Crystal & System & Method & V/N [Å³/atom] & experiment \\
\hline
rhombohedral aluminum carbide & -3% strain applied along the [1-100] axis & optB88-vdW & 11 & unstrained Al4C3 (R-3m): volume 11.42 Å³/atom (diffraction) \\